DFT (r2SCAN) run on AlB4N5 [No. 82] finished: formation energy = -1.24 eV/atom
DFT (r2SCAN) run on NaBaAgVSe4 [No. 82] finished: formation energy = -1.16 eV/atom
optB88-vdW run on Tl3SbS3 [R3m] (remark: doubtful: it includes the strain energy of another functional's geometry) finished: formation energy = -0.45 eV/atom
hybrid DFT (HSE06) run on WNi8 intermetallic [No. 139] finished: formation energy = 0.14 eV/atom
MACE-MPA-0 (machine-learned potential) run on nickel monoboride [No. 62] finished: formation energy = -0.25 eV/atom [observed: NiB (Cmcm): formation enthalpy = -46 kJ/mol, or -0.2384 eV/atom (quoted from thermochemical reference data)]
DFT (r2SCAN) run on potassium barium phosphide KBaP [No. 216] finished: formation energy = -0.87 eV/atom
BEEF-vdW run on gold tin antimonide Au2SnSb [No. 166] finished: formation energy = -0.06 eV/atom
OFR2 run on LaRh2Si2N [No. 139] finished: formation energy = -1.21 eV/atom
MACE-MPA-0 (machine-learned potential) run on Nb2Zn intermetallic [No. 129] finished: formation energy = 0.02 eV/atom
SOGGA run on strontium lanthanum silver phosphide SrLaAg2P2 [No. 164] finished: formation energy = -0.81 eV/atom
DFT (PBEsol) run on cesium mercury tin sulfide Cs2Hg3Sn2S8 [No. 2] finished: formation energy = -0.57 eV/atom
MS0 run on strontium magnesium gold germanide SrMgAu2Ge2 [No. 164] (remark: doubtful: it includes the strain energy of another functional's geometry) finished: formation energy = -0.63 eV/atom
DFT (LDA) run on Rb3WS4 [I-43m] finished: formation energy = -1.04 eV/atom
DFT (LDA) run on ReAlSn [I4mm] finished: formation energy = -0.02 eV/atom
DFT (LDA) run on Au6Pd intermetallic [No. 123] finished: formation energy = 0.04 eV/atom
DFT (LDA) run on BaMg8As6 [R-3] (remark: doubtful: it includes the strain energy of another functional's geometry) finished: formation energy = -0.71 eV/atom
DFT (r2SCAN) run on magnesium yttrium tin nitride Mg2YSnN [No. 123] finished: formation energy = -0.90 eV/atom
AM05 run on CaLaAuIn intermetallic [No. 216] finished: formation energy = -0.58 eV/atom
DFT (LDA) run on BaSrCl4 [P4/mmm], 1 + 1 superlattice finished: formation energy = -2.95 eV/atom
DFT (r2SCAN) run on Ba2TlInBr5Cl [No. 1] finished: formation energy = -1.95 eV/atom
DFT (PBEsol) run on Ga3BNAs3 [No. 8] finished: formation energy = -0.07 eV/atom
DFT (r2SCAN) run on Fe6Co4NiPt intermetallic [No. 12] (remark: doubtful: it relaxed to a cell whose proportions differ from the given one's by over 8%) finished: formation energy = -0.17 eV/atom
AM05 run on ordered InP0.75Sb0.25 [No. 160] (remark: doubtful: it includes the strain energy of another functional's geometry) finished: formation energy = -0.14 eV/atom
PET-MAD-S 1.6 (machine-learned potential) run on titanium niobium boride Ti2NbB2 [No. 127] finished: formation energy = -0.67 eV/atom